Computed values

r2SCAN gives Rb2Li2PtO4 (space group C2/m, #12) (at the lattice parameters of K2Li2PtO4) a static permittivity of 8.4.
r2SCAN gives Li2Na2HfTe4 (space group C222, #21) a volume of 53.3 Å³/atom.
WC gives PdSn (space group P6_3/mmc, #194) a density of states within about 0.2 eV of the Fermi level of 0.482 states/eV per atom and a mean Fermi velocity of 8.225 10⁵ m/s.
r2SCAN gives MgGeZn2S4 (space group Pmm2) (remark: doubtful) a mean electron mass of 0.44 m_e.
HSE06 gives Na3InI2Cl4 (space group P-1, #2) (+2% equibiaxial strain in (001)) a volume of 30.8 Å³/atom.
optB86b-vdW predicts that Ru2Ni (space group I4/mmm) has a resistivity times mean free path, ρλ (in the basal plane) of 4.182 10⁻¹⁶ Ω m² and a resistivity times mean free path, ρλ (along c) of 7.360 10⁻¹⁶ Ω m².
r²SCAN+D3(BJ) gives Zr3S2Se4 (space group P-3m1) a volume of 24.6 Å³/atom.
PBE0-1/3 gives Ba3In4O9 (space group R-3) a computed band gap of 4.52 eV.
PBEsol predicts that ZrNbRu (space group I4mm, #107) has a lowest optical phonon at the zone centre (negative if imaginary) of 152.5 cm⁻¹.
PBEsol predicts that Cu2CdI4 (space group P-42m, #111) has a hole mass (harmonic mean over directions) of 0.538 m_e, a shear modulus (Hill average) of 10.50 GPa, a Young's modulus (Hill average) of 27.51 GPa, an elastic constant C11 of 33.82 GPa and an elastic constant C12 of 21.74 GPa.
MACE-MPA-0 (machine-learned potential) predicts that LaLuNi6Cu4 (space group P6/mmm, #191) has a bulk modulus of 119 GPa.
rev-vdW-DF2 gives ordered TiPtNiIn0.5Al0.5 (space group P-4m2, #115) (ε_[001] = +0.5%, uniaxial) a density of states within about 0.2 eV of the Fermi level of 0.816 states/eV per atom.
OFR2 gives cubic perovskite CaZrO3 a volume of 13.8 Å³/atom. When it is measured, the volume is 12.99 Å³/atom (diffraction).
r²SCAN+rVV10 predicts that TiPtPd2 (space group P4/mmm, #123) has an energy of formation of -0.78 eV/atom.
HSE06 predicts that dhcp Pd (ε_[11-20] = +1.6%, uniaxial) has a computed band gap of 0.00 eV. Measurements on unstrained Pd (phase not stated) find a band gap of 0 eV (a metal, no gap).
AM05 predicts that SrMgSF2 (space group P4mm, #99) has an energy of formation of -2.84 eV/atom.